## GaIn4As2Sb3 (I-4m2)
MACE-MPA-0 (machine-learned potential) results
formation energy from the elements: -0.16 eV atom⁻¹

## rhombohedral In3Al2As2Sb3 (#160)
MACE-MPA-0 (machine-learned potential) results
mean atomic volume: 30.9 Å³ per atom

## InNbP2O8 (C2/m), at 9 GPa
HSE results
maximum distance from O to its first-shell neighbors: 1.548 Å
relative volume change: -22.47 %

## MnCoNi6 (Pmm2), +0.75% uniaxial strain along [001]
MEAM (force field) results
mean atomic volume: 11.2 Å³ per atom

## trigonal TiZr3S4Se4 (#156), -1% [1-100] uniaxial strain
HSE06+D3 results
mean transverse normal strain: 0.173 %

## C5H4Br2OS2 (C2/c), at 2 GPa
HSE06+D3(BJ) results
calculated E_gap: 3.40 eV

## WC-type NbN (P-6m2), +1.5% shear strain between [0001] and [11-20]
CHGNet 0.3.0 (machine-learned potential) results
strain energy: 0.483 meV atom⁻¹
τ: 0.934 GPa

## rhombohedral C6H12N3OP (#160), pressurized to 2 GPa
HSE06+D3 results
mean atomic volume: 7.2 Å³ per atom
measured: C6H12N3OP (R3m) at ambient pressure: volume 7.89 Å³/atom (diffraction)